| Crystal | Symmetry | System | Functional | Remark | Result | measured |
|---|---|---|---|---|---|---|
| monoclinic FePdSe$_{4}$ (iron palladium selenide) | C2/m, #12 | ↑↑↓ | MS1 | doubtful | relative energy ΔE (FM start = 0) 28.04 meV per Fe atom | - |
| tetragonal AuGaSe$_{2}$ (gold gallium selenide) | P4$_{2}$/m, #84 | - | HSE06 | - | lattice parameter along the a axis 6.518 Å; cell parameter along the c axis 6.394 Å; D$_{calc}$ 5.192 g/cm^3; mean nearest-neighbor separation 2.429 Å | - |
| tetragonal U$_{2}$Rh$_{2}$Sn intermetallic | P4/mbm, #127 | - | PBEsol | doubtful: the average over energy may be far from the value at the Fermi level itself, and can even change the other way | electronic density of states near the Fermi level (within about 0.2 eV) 2.261 states/eV per atom | - |
| trigonal Ca$_{4}$TaNbO$_{9}$ (calcium tantalum niobium oxide) | P3c1, #158 | - | MACE-MPA-0 (machine-learned potential) | without LO-TO splitting | highest-frequency Γ mode without LO–TO splitting 727 cm-1 | - |
| trigonal SrPb$_{2}$As$_{2}$ (strontium lead arsenide) | P$\bar{3}$m1, #164 | - | PBEsol | - | G$_{H}$ 8.17 GPa; Young's modulus E in the Hill approximation 22.99 GPa; elastic tensor component C$_{11}$ 59.89 GPa; elastic tensor component C$_{12}$ 53.12 GPa; elastic tensor component C$_{13}$ 27.69 GPa; elastic tensor component C$_{33}$ 47.16 GPa | - |
| monoclinic AsOF | Cc, #9 | biaxial ε$_{∥}$ = +1%, (100) plane | HSE06+D3 | - | calculated direct band gap 5.643 eV; directionally averaged hole effective mass (harmonic mean) 1.638 m₀ | - |
| USSe | Pnma | +1% uniaxial strain along [100] | r²SCAN | - | electronic density of states near the Fermi level (within about 0.4 eV) 0.487 states/eV per atom; near-E$_{F}$ spin polarization 95.37 %; largest atomic spin magnetic moment 1.927 Bohr magnetons | - |
| trigonal NbW$_{3}$S$_{7}$Se | P3m1, #156 | (0001) in-plane biaxial strain of +1.5%, no out-of-plane cell relaxation | rev-vdW-DF2 | - | calculated VBM–CBM gap 0.00 eV | - |
| trigonal SnPt$_{4}$S$_{3}$Se$_{7}$ | P3m1, #156 | biaxial ε$_{∥}$ = -2.25%, (0001) plane | HSE06+D3 | - | lattice parameter along the a axis 3.591 Å; cell parameter along the c axis 28.35 Å; D$_{calc}$ 8.120 g/cm^3; mean nearest-neighbor separation 2.474 Å; minimum distance from Sn to its nearest neighbors 2.638 Å; longest Sn–neighbour distance in the first coordination sphere 2.647 Å | - |
| cubic CrGa intermetallic | P2$_{1}$3, #198 | - | MACE-MPA-0 (machine-learned potential) | not the ground state | formation energy 0.08 eV/atom | - |
| D019 WIr$_{3}$ | - | biaxial ε$_{∥}$ = +0.8%, (11$\bar{2}$0) plane | PBEsol | - | V/N 14.5 Å³/atom | unstrained WIr3 (P63/mmc): volume 14.35 Å³/atom (diffraction) |
| monoclinic As$_{2}$SSe$_{2}$ | C2/m, #12 | at p = 0.5 GPa | r2SCAN+D3(BJ) | - | V/N 23.0 Å³/atom | - |
| Na3InCl6 | R3 | at 2 GPa | r²SCAN | - | V/N 23.3 Å³/atom | - |
| monoclinic Cu$_{3}$AgCd$_{2}$Si$_{2}$S$_{8}$ | C2, #5 | - | PBEsol | - | V/N 19.3 Å³/atom | - |
| orthorhombic Ca$_{2}$BiInS$_{5}$ (calcium bismuth indium sulfide) | Cmc2$_{1}$, #36 | at p = 2 GPa | HSE06 | - | longest S–neighbour distance in the first coordination sphere 3.355 Å; relative volume change -3.758 % | - |
| rhombohedral Ge$_{4}$S$_{2}$SeTe | R3m, #160 | ordering with R3m symmetry, 40% of pairs unlike | PET-MAD-S 1.6 (machine-learned potential) | - | V/N 23.5 Å³/atom | - |